{"formula": "monoclinic KO₃Cl", "experiment": "volume = 17.05 Å³/atom (diffraction)", "xc": "MACE-MPA-0 (machine-learned potential)", "V/N [A^3/atom]": 19.1}
{"formula": "AgGaSSe (010) surface", "sg": "Cc", "case": "12.3 Å film", "xc": "PET-MAD-S 1.6 (machine-learned potential)", "E_surf [J m-2]": 0.39}
{"formula": "matlockite PbFCl", "case": "V_{F}⁰, 24-atom cell", "xc": "GGA-PBE", "net magnetic moment of the simulation cell (spin only) [Bohr magnetons]": 0.999, "maximum atom-resolved spin moment [Bohr magnetons]": 0.104}
{"formula": "GeSi₃C₃Sn (112̄0) surface", "sg": "P3m1", "case": "5.1 Å film", "xc": "PET-OMat-S (machine-learned potential)", "E_surf [J m-2]": 1.09}
{"formula": "Ta2Nb2Mo2C3", "sg": "C2/m", "xc": "GGA-PBE", "electronic DOS in a window of about ±0.2 eV centered on the Fermi energy [states/eV per atom]": 0.368}
{"formula": "tungsten aluminum nitride WAlN₂", "sg": "P3m1", "case": "(112̄0) surface plane, 8.9 Å film", "xc": "SevenNet-0 (machine-learned potential)", "E_surf [J m-2]": 0.97}
{"formula": "zinc-blende CdS", "sg": "F-43m", "experiment": "band gap = 2.4 eV (sphalerite)", "xc": "HSE06@PBE", "theoretical electronic band gap [eV]": 2.03}
{"formula": "Al₂PAs", "sg": "R3m", "case": "Pᵢ⁰, under +1.2% of biaxial strain in the (0001) plane ({111} on the underlying cubic axes), 28-atom cell", "xc": "GGA-PBE", "largest displacement of a host atom [angstrom]": 1.076}
{"formula": "Ga₄PAs₃ (010) surface", "sg": "Cm", "case": "6.0 Å film", "experiment": "Ga4PAs3 (alloy, F-43m): band gap = 1.72 eV (film, photoluminescence)", "xc": "HSE06@PBE", "theoretical electronic band gap [eV]": 0.96}
{"formula": "delafossite YCuO₂", "sg": "R3̄m", "case": "Zn_{Cu}, 1 in 7", "xc": "GGA-PBEsol", "length of lattice vector a [angstrom]": 3.501, "cell parameter along the c axis [angstrom]": 17.08, "⟨d_NN⟩ (dopant site, 2-fold coordination) [angstrom]": 1.937, "relative change in volume per atom [%]": 0.429}
{"formula": "Sb₂Te₂Se", "case": "2D sheet", "xc": "GGA-PBEsol", "remark": "doubtful: the cell and its end members may not have kept one structure", "ΔE_mix vs. isostructural 2D Sb₂Se₃ and 2D Sb₂Te₃ [meV atom⁻¹]": -7.692}
{"formula": "BeGeAs₂", "sg": "P3m1", "xc": "GGA-PBE", "electronic DOS in a window of about ±0.2 eV centered on the Fermi energy [states/eV per atom]": 0.064}
{"formula": "lithium carbide LiC", "sg": "Immm", "case": "(010) surface plane, 7.2 Å film", "xc": "GGA-PBE", "remark": "doubtful: it includes the strain energy of another functional's geometry", "E_surf [J m-2]": 0.96}
{"formula": "zinc telluride", "experiment": "band gap = 2.26 eV (cubic, 300 K)", "xc": "GGA-PBEsol", "theoretical minimum vertical band gap [eV]": 0.992}
{"formula": "zinc-blende InAs", "sg": "F-43m", "case": "neutral As vacancy, 32-atom cell", "experiment": "undoped InAs (zinc blende, F-43m): band gap = 0.36 eV", "xc": "PBE+D3(BJ)", "remark": "doubtful", "theoretical largest eigenvalue gap in the neighborhood of the Fermi level [eV]": 0.433}
{"formula": "barium strontium zirconium oxide BaSrZr₂O₆", "sg": "I4̄2m", "xc": "GGA-PBE", "⟨ε_∞⟩": 4.750, "direction-averaged n(0)": 2.179, "n_e − n_o": 0.024}
{"formula": "ScVS₂Se₂", "sg": "P3m1", "case": "S_{Se}⁰ (next to 3 Sc), 24-atom cell", "xc": "HSE06 hybrid DFT", "net magnetic moment of the simulation cell (spin only) [Bohr magnetons]": 3.306, "maximum atom-resolved spin moment [Bohr magnetons]": 1.105}
{"formula": "Cs3P2Cl9", "sg": "P-3m1", "case": "neutral P vacancy, 28-atom cell", "xc": "r2SCAN meta-GGA", "remark": "doubtful: the moment doesn't fit the electron count, so bands are partly filled on this k-mesh", "net magnetic moment of the simulation cell (spin only) [Bohr magnetons]": 0.855, "maximum atom-resolved spin moment [Bohr magnetons]": 0.239}
{"formula": "Hg₂STe", "sg": "R3m", "xc": "Stillinger-Weber (force field)", "V/N [A^3/atom]": 29.0}
{"formula": "Li₂HCl", "sg": "R3̄m", "xc": "MACE-MPA-0 (machine-learned potential)", "ΔE_f [eV per atom]": -1.08}
{"formula": "wurtzite GeC", "sg": "P63mc", "case": "(10-10) surface, 11.3 Å film, hydrogen-capped", "xc": "HSE06@PBE", "ionization potential [eV]": 4.89}
{"formula": "Sc3In2N5", "sg": "C2/m", "case": "Pb substituting for Sc (site 1 of 2), 1 in 9", "xc": "SCAN", "remark": "doubtful", "net magnetic moment of the simulation cell (spin only) [Bohr magnetons]": 0.926}
{"formula": "In₄AlAs₂Sb₃", "sg": "R3m", "xc": "r2SCAN meta-GGA", "remark": "without LO-TO splitting", "highest Γ-point phonon frequency [cm⁻¹]": 318}
{"formula": "Ni-Cu-Sn compound Ni₂CuSn", "sg": "Ama2", "case": "(100) surface plane, 8.5 Å film", "xc": "GGA-PBEsol", "nearest-neighbor distance averaged over all atoms [angstrom]": 2.520, "film thickness measured between the outermost atomic centers [angstrom]": 6.767, "closest atom–atom distance [angstrom]": 2.472}
{"formula": "gallium antimonide", "xc": "WC", "V/N [A^3/atom]": 28.6}
{"formula": "4H-Ge", "sg": "P63/mmc", "case": "(10-10) surface, 3.5 Å film, hydrogen-capped", "xc": "r2SCAN+D3(BJ)", "remark": "doubtful: it includes the strain energy of another functional's geometry", "γ (relative to bulk and molecular H₂) [J m-2]": 0.348}
{"formula": "Ta₂SiGe", "sg": "Pmm2", "case": "Sn_{Si}, 1 in 8", "xc": "GGA-PBEsol", "electronic DOS in a window of about ±0.4 eV centered on the Fermi energy [states/eV per atom]": 0.397}
{"formula": "Mg-Ag compound Mg₂Ag", "sg": "I4/mmm", "case": "(001) surface plane, 20.2 Å film", "xc": "WC", "remark": "doubtful: the k-mesh, or the interpolation on it, may be too coarse", "electronic DOS in a window of about ±0.2 eV centered on the Fermi energy [states/eV per atom]": 0.284}
{"formula": "B27 titanium monosilicide", "case": "Tiᵢ⁰, 32-atom cell", "xc": "DFT-LDA", "electronic DOS in a window of about ±0.4 eV centered on the Fermi energy [states/eV per atom]": 0.527}
{"formula": "MgZnGeSiO₆", "sg": "R3", "xc": "rigid-ion Morse (force field)", "Debye temperature from elastic constants [K]": 665.4}
{"formula": "Co-Pt-Ni-Al compound CoPt₂NiAl₄", "sg": "Amm2", "case": "V_{Co}⁰, under +1.5% of biaxial strain in the (001) plane (on the ordered crystal's own axes), 32-atom cell, from the pure elements", "xc": "r2SCAN meta-GGA", "remark": "doubtful: it includes the strain energy of another functional's geometry", "E_f [eV]": -0.26}
{"formula": "Ga2SeS", "sg": "P-6m2", "case": "As substituting for Se, 1 in 8", "xc": "PBE+D3(BJ)", "length of lattice vector a [angstrom]": 3.723, "cell parameter along the c axis [angstrom]": 15.22, "⟨d_NN⟩ (dopant site, 3-fold coordination) [angstrom]": 2.404, "relative change in volume per atom [%]": -1.180}